Benchmark for Zn2(C2H8N2)(HPO3)2 (P21/c)

Volume. Calculations give 10.22 Å³/atom with r²SCAN and 9.89 Å³/atom with r2SCAN+rVV10. Measurements give 10.58 Å³/atom (293 K, diffraction).